Calculated properties

Compound & Symmetry & System & Functional & Remark & Result & experiment \\
\hline
VAg3Cu2 & P4/mmm & - & HSE06 & not the ground state; doubtful & average DOS within approximately ±0.2 eV of the Fermi level 0.515 states/eV per atom & - \\
hexagonal BP & P6$_3$/mmc & external pressure of 2 GPa & optB88-vdW & - & cell volume per atom 10 Å^3/atom & BP (F-43m) at ambient pressure: volume = 11.68 Å³/atom (diffraction) \\